First-principles data

According to DFT (PBEsol), Sn2Si3GeN8 (Pm, #6) has a volume of 12.4 Å³ per atom. According to Stillinger-Weber (force field), Zn6SSe5 (Cm) has a volume of 22.3 Å³ per atom. At the DFT (PBEsol) level, ScInN2 (P4/mmm) shows a volume of 11.9 Å³ per atom. At the r2SCAN meta-GGA level, W2Ta2CN3 (Imm2, #44) shows a volume of 10.6 Å³ per atom. According to DFT (PBE), rock-salt scandium monoselenide (Fm-3m, #225) has a volume of 20.4 Å³ per atom. As measured, it has a volume of 20.09 Å³/atom (diffraction). According to DFT (PBEsol), YThP4 (Pmn21) has a volume of 19.7 Å³ per atom. At the r2SCAN+rVV10 level, ordered WS1.5Te0.5 (Pmc2_1, #26) shows a volume of 20.1 Å³ per atom. According to PET-OMat-S (machine-learned potential), ordered TiSi0.5Ge1.5 (P2/c, #13) has a volume of 15.7 Å³ per atom. According to PET-OMAD-S (machine-learned potential), PbInPtNa (F-43m, #216) has a volume of 20.5 Å³ per atom. According to optB88-vdW, GaIn4La3 (I4/mcm, #140) has a volume of 29.0 Å³ per atom. According to SevenNet-l3i5 (machine-learned potential), Bi2Sr2O4BrCl (Amm2, #38) has a volume of 21.6 Å³ per atom. According to MACE-MPA-0 (machine-learned potential), Ca2CuO2Cl2 (I4/mmm) has a volume of 16.9 Å³ per atom. As measured, Ca2CuO2Cl2 (I4/mmm) has a volume of 15.99 Å³/atom (diffraction).